First-principles data

r2SCAN+SOC run on Au2 Cu3 Sn1 (space group C2/m, monoclinic), -3% isotropic strain within the (010) plane finished: volume = 15.4 Å^3/atom
HSE06+D3(BJ) run on lithium fluorosulfonate (space group C2/m, monoclinic) finished: volume = 12.6 Å^3/atom; vs observed: volume 13.50 Å³/atom (diffraction)
DFT-LDA run on Ag2 Mg1 Se4 Si1 (space group I-4, tetragonal) finished: volume = 23.8 Å^3/atom
r2SCAN meta-GGA run on aluminum niobate (space group Cmmm, orthorhombic) finished: volume = 10.3 Å^3/atom
DFT (PBEsol) run on ruthenium aluminide (space group P2_13, cubic) finished: volume = 13.7 Å^3/atom; vs observed: RuAl (Pm-3m): volume 13.39 Å³/atom (diffraction)
HSE06 hybrid DFT run on Hg1 Se1 Sn1 (space group Cmme, orthorhombic), under 4.5 GPa finished: volume = 24.6 Å^3/atom
PET-OMat-S+D3(BJ) (machine-learned potential) run on Al1 Cd2 K1 S4 (space group I-42m, tetragonal) finished: volume = 23.7 Å^3/atom
GAM run on Al3 As5 Sb2 (space group I-4m2, tetragonal), under 3 GPa finished: volume = 26.3 Å^3/atom
optB88-vdW run on Co1 Si1 Y1 (space group P4/nmm, tetragonal) finished: volume = 17.3 Å^3/atom
HSE06 hybrid DFT run on Ga2 Ge1 Ni2 (space group C2/m, monoclinic) finished: volume = 13.7 Å^3/atom
r2SCAN+SOC run on S3 Se1 Te1 Zn5 (space group R3m, rhombohedral) finished: volume = 21.9 Å^3/atom
DFT-LDA run on Al3 As1 Sb2 (space group Imm2, orthorhombic) finished: volume = 26.2 Å^3/atom